Computed values

Within r2SCANh, CdSiPAs [I212121] is found to have a calculated minimum direct band gap of 1.960 eV.
Within rev-vdW-DF2, r-BN [R3m, No. 160] (-1.5% [11-20] uniaxial strain) is found to have a calculated minimum direct band gap of 4.691 eV. Experimentally, BN (hexagonal layered, P63/mmc) has a smallest direct gap of 6.36 eV (film, 300 K, photocurrent excitation spectroscopy).